Calculated properties

[PBE] Ta2PdS6 (C2/m), neutral H interstitial, 27-atom cell: electronic density of states near the Fermi level (within about 0.4 eV) = 0.166 states/eV per atom
[PBE] orthorhombic Hf4 Si8 Ta3 Ti1 (Pmm2, orthorhombic): ρ_calc = 9.423 g/cc, average nearest-neighbor distance ⟨d_NN⟩ = 2.638 Å, unit-cell edge length a = 3.673 Å, lattice constant b = 7.555 Å, lattice parameter c = 9.714 Å, mean nearest-neighbour (NN) distance of titanium for a coordination number of 12 = 2.893 Å
[PBE] rhombohedral Al2 As1 P1 (R3m, rhombohedral), (11-20) surface plane, t_film = 7.9 Å: average nearest-neighbor distance ⟨d_NN⟩ = 2.381 Å, z_max − z_min of the slab's atomic positions = 6.628 Å, closest atom–atom distance = 2.341 Å
[HSE06@PBE] Al4N3F3 (C2), (100) surface, 4.1 Å film: computed E_gap = 1.60 eV
[PBE] rhombohedral Co4 Ge3 Si1 (R3, rhombohedral), Bi substituting for Si (Bi(Si)), on 1 of 4 sublattice sites: substitutional energy = 3.18 eV
[r2SCAN+rVV10] SnGeBi4Te8 (C2/m), sheet, 1 layer: CBM depth below vacuum = 4.32 eV
[PBEsol] Pd (Fm-3m), (001) surface, 3.9 Å film: electron work function = 5.23 eV; vs measured: Pd (fcc (A1), Fm-3m): work function 4.99 eV
[PET-OMat-S (machine-learned potential)] Sn5CGe4 (Imm2): ΔH_f = 0.26 eV atom⁻¹
[PBEsol] AlB2-type HfB2 (P6/mmm), N substituting for B, under +1.6% of biaxial strain in the (0001) plane, 1 in 16: unit-cell edge length a = 3.176 Å, lattice parameter c = 3.410 Å, mean distance between the dopant and its 3 nearest neighbours = 1.880 Å, relative variation of the volume per atom = -0.349 %
[HSE06@PBE] monoclinic Ge1 S1 Se5 Sn2 (Cm, monoclinic), sheet, 2-layer-thick film: computed direct gap E_g,dir = 1.077 eV
[SevenNet-0 (machine-learned potential)] sinoite (disilicon dinitride oxide), B substituting for Si (B(Si)), on 1 of 12 sublattice sites: substitutional energy = 2.40 eV
[rigid-ion Morse (force field)] α-quartz germanium oxide, (0001) surface plane, t_film = 9.5 Å: surface formation energy = 1.22 J/m2
[HSE06@PBE] S6 Sn2 Zr1, sheet: IP = 7.51 eV
[PBEsol] trigonal Al2 Co1 (P-3m1, trigonal), (11-20) surface plane, t_film = 6.9 Å: average nearest-neighbor distance ⟨d_NN⟩ = 2.374 Å, z_max − z_min of the slab's atomic positions = 5.598 Å, closest atom–atom distance = 2.328 Å
[PBE+D3(BJ)] 1T-hafnium diselenide, sheet, 1L nanosheet: energy of cleavage = 0.43 J/m2
[PBEsol] tetragonal Ag1 Ba1 Ni1 P2 (I-4m2, tetragonal), (100) surface plane, t_film = 4.1 Å: average nearest-neighbor distance ⟨d_NN⟩ = 2.421 Å, z_max − z_min of the slab's atomic positions = 4.584 Å, closest atom–atom distance = 2.192 Å
[PBE] rhombohedral Al2 As3 In2 P1 (R3m, rhombohedral), neutral P-on-Al antisite (P(Al)) (next to 1 As and 3 P), relative to the pure elements, supercell of 32 atoms (remark: doubtful: it includes the strain energy of another functional's geometry): formation energy E_f = 2.46 eV
[PBE+D3(BJ)] Sb2SSeTe (R3m), neutral Sb-on-S antisite, 35-atom cell: computed largest E_g near the Fermi energy = 0.330 eV, computed gap between the highest occupied and lowest unoccupied levels = 0.000 eV
[r²SCAN] akimotoite (magnesium metasilicate) (R-3, rhombohedral), (11-20) surface plane, t_film = 4.7 Å: computed direct gap E_g,dir = 4.721 eV; vs measured: bulk MgSiO3 (enstatite, Pbca): band gap 8.8 eV (300 K, normal-incidence specular reflectance)
[r²SCAN] ZrTiN2 (Cmmm), neutral Zr vacancy (site 1 of 2), 32-atom cell, from the pure elements (remark: doubtful): formation energy E_f = 2.70 eV
[HSE06@PBE] tetragonal Ge2 Hf1 O8 Zr1 (I-4, tetragonal), neutral missing O atom (v(O)) (site 1 of 2), supercell of 24 atoms: computed largest E_g near the Fermi energy = 4.080 eV, computed gap between the highest occupied and lowest unoccupied levels = 4.080 eV
[r2SCAN+D3(BJ)] HfTaSe4 (P-3m1), S substituting for Se (next to 3 Hf), 1 in 16: substitutional energy = -0.56 eV
[HSE06@PBE] cubic boron nitride (F-43m, cubic): computed E_gap = 5.86 eV; vs measured: band gap 6.1 eV (zinc blende, indirect)
[rev-vdW-DF2] SnPtS2Se2 (Pm): harmonic mean of the directional hole effective masses = 0.342 m_0
[PBE] rhombohedral Au1 Pd1 (R-3m, rhombohedral), (11-20) surface plane, t_film = 8.6 Å: electron work function = 5.06 eV
[rigid-ion Morse (force field)] ilmenite-type magnesium metastannate (R-3, rhombohedral), (0001) surface plane, t_film = 13.9 Å: surface formation energy = 0.98 J/m2
[rev-vdW-DF2] trigonal Ge2 Sc2 Te5 (P-3m1, trigonal), neutral missing Sc atom (v(Sc)), relative to the pure elements, supercell of 36 atoms: formation energy E_f = 4.25 eV
[r²SCAN] InAl2As3 (P3m1), (11-20) surface, 4.1 Å film: surface formation energy = 0.58 J/m2
[PBE] beta-NaFeO2-type magnesium silicon nitride, (010) surface plane, t_film = 16.2 Å: computed E_gap = 3.01 eV; vs measured: bulk MgSiN2 (wurtzite-type superstructure, orthorhombic, Pna21): band gap 5.6 eV (powder, X-ray absorption and emission spectroscopy)
[PBEsol] monoclinic Ca1 Hf1 O6 Pb1 Ti1 (Pm, monoclinic) (remark: doubtful: the cell and its end members may not have kept one structure): energy relative to the composition-weighted average of CaPbTi2O6 and CaPbHf2O6 in their Pmm2 forms = 7.324 meV per atom
[PET-OMat-S+D3(BJ) (machine-learned potential)] GaSe (P-6m2): average volume per atom = 24.5 Å³/atom; vs measured: volume 24.14 Å³/atom (diffraction)
[r²SCAN] WMoGe2Si2 (C2/m), (110) surface, 9.0 Å film (remark: doubtful: it includes the strain energy of another functional's geometry): surface formation energy = 1.89 J/m2